DFT results

Formula & Space group & Case & Functional & Calculated E$_g$ [eV] & expt. \\
\hline
Ti2Ni & I4/mmm & - & hybrid DFT (HSE06) & 0.00 & - \\
PdPb$_2$ & I4/mcm, #140 & (100)-oriented surface, 17.2 Å slab & SG4 & 0.00 & bulk PdPb2 (I4/mcm): band gap 0 eV (a metal, no gap) \\
Mg$_7$InSn$_2$ & I4/mmm, #139 & - & hybrid DFT (HSE06) & 0.00 & - \\
KAgSe & P4/nmm, #129 & (100)-oriented surface, 8.9 Å slab & DFT (PBEsol) & 0.62 & - \\